Calculated properties

compound  space group  method  result  expt.
ordered HgTe0.2Se0.8  I-4  r2SCAN meta-GGA  volume per atom 31 A^3/atom  -
Co4H  P-3m1  r2SCAN+DMFT at 600 K with a fixed double counting  daylight transmittance of a 10 nm film of the metal from dynamical mean-field theory 22 %; band gap in the paramagnetic state (DMFT optics) 0.0 eV; conductivity spectral weight from 0 to 0.5 eV in DMFT, normalised to its band-theory value 74 %; optical absorption coefficient α at λ = 5000 nm (DMFT) 47.6 per μm; DMFT reflectance at 5000 nm 92 %; solar absorptance αs of a planar surface (DMFT) 26.4 %  -
CaB2O4  Pbcn  r2SCANh  volume per atom 11 A^3/atom  volume = 10.98 Å³/atom (diffraction)
PdSi64  P-43m  HSE06 hybrid DFT  bandgap calculated with spin–orbit coupling (SOC) 1.10 eV  -